Simulation summary

ordered Hf0.5Ti0.5Al (space group #123), +4.5% shear strain between [001] and [110] by WC+SOC => DOS within ~0.2 eV of EF 0.841 states/eV per atom, Fermi velocity averaged over the Fermi surface 3.907 10⁵ m/s
cuprite Cu2O, +2.25% uniaxial strain along [111] by N12 => atomic volume 12.8 Å3/atom; vs measured: unstrained Cu2O (Pn-3m): volume 12.97 Å³/atom (diffraction)
NaInS2 (space group P-3m1) by PBEsol => CBM effective mass 0.19 m0
TlInTe2 (space group #119) by PBEsol => ΔEf -0.25 eV per atom